DFT results

According to r²SCAN, monoclinic DyTiNbO6 (dysprosium titanium niobium oxide) in P21/c has a volume of 12 Å³ per atom.

At the r²SCAN level, Ag2CdSnSe4 in P2/m shows a volume of 22 Å³ per atom.

According to r²SCAN, Mg2Ge3O8 in C2/m has a volume of 10 Å³ per atom.

At the r2SCAN+U level, Na2Ni5CoO12 in P2/m shows a volume of 11 Å³ per atom.

According to r²SCAN, GaGe2Si4As in R3m has a volume of 21 Å³ per atom.

At the r²SCAN level, chalcopyrite GaAlAs2 in I-42d shows a volume of 23 Å³ per atom.

At the r2SCAN+D4 level, trigonal Co3Te4I2 in P-3m1 shows a volume of 24 Å³ per atom.

According to HSE06, tetragonal Al2ZnGeN4 in I-4 has a volume of 11 Å³ per atom.

At the r²SCAN level, Mg4Zr13O30 in P-1 shows a volume of 12 Å³ per atom.

According to HSE06, LaBiO4 in Cmc21 has a volume of 15 Å³ per atom.

According to r²SCAN, In4B9Se9 in P-1 has a volume of 26 Å³ per atom.

According to r2SCAN+D4, orthorhombic CuTe has a volume of 23 Å³ per atom. In the lab, it shows a volume of 21.37 Å³/atom (diffraction).